{"formula": "rock-salt yttrium monoantimonide", "sg": "Fm-3m", "experiment": "melting point 2310 °C (cubic)", "xc": "PBEsol", "melting point [K]": 2209, "Poisson's ratio (Hill average)": 0.259, "longitudinal speed of sound in a polycrystal [km/s]": 4.353, "transverse speed of sound in a polycrystal [km/s]": 2.485, "elastic Debye temperature [K]": 268.7, "mean Fermi velocity [10⁵ m/s]": 7.388}
{"formula": "As2Ga4PSb", "sg": "Pm", "xc": "PBE", "mean distance from the Ga site to its 4 nearest neighbours [Å]": 2.516}
{"formula": "AlGaN5Sc3", "sg": "Imm2", "case": "(010) plane strained biaxially by +0.75%", "xc": "r2SCAN", "volume [Å³ per atom]": 10.5}
{"formula": "ferroelectric orthorhombic zirconium(IV) oxide", "case": "+0.8% [001] uniaxial strain", "experiment": "unstrained ZrO2 (Pca21): volume 11.28 Å³/atom (diffraction)", "xc": "PBE", "volume [Å³ per atom]": 11.7}
{"formula": "Cu2NiPt", "sg": "Pmm2", "xc": "r2SCAN", "magnetic moment [μB per atom]": 0.21}
{"formula": "La2Y2Si3", "sg": "P-6m2", "xc": "PET-OMAD-S (machine-learned potential)", "formation energy [eV per atom]": -0.38}
{"formula": "IMgScSe2", "sg": "I-4m2", "xc": "PBEsol", "lowest optical phonon at the zone centre (negative if imaginary) [cm⁻¹]": 34.88, "mean electronic relative permittivity": 5.926, "long-wavelength refractive index (mean over directions)": 2.434}
{"formula": "Cl3Cu4I", "sg": "P-43m", "case": "(111) plane strained biaxially by -3%", "xc": "r2SCAN", "lattice constant a [Å]": 5.484, "density [g/cm³]": 4.921, "mean distance to the nearest neighbour [Å]": 2.333, "strain normal to the (111) plane [%]": 3.382}
{"formula": "B20 cobalt monogermanide", "case": "under 10 GPa pressure", "xc": "LDA", "remark": "without LO-TO splitting", "highest zone-center phonon [cm⁻¹]": 323}
{"formula": "O8Si3Ti", "sg": "C2/m", "case": "in the GeSi3O8 lattice", "xc": "r2SCAN", "hole mass (harmonic mean over directions) [m_e]": 1.418}
{"formula": "Li2Na2SeTe", "sg": "R3m", "xc": "SevenNet-0 (machine-learned potential)", "formation energy [eV per atom]": -1.02}
{"formula": "AlZr", "sg": "P4/mmm", "xc": "r2SCAN", "bulk modulus [GPa]": 109}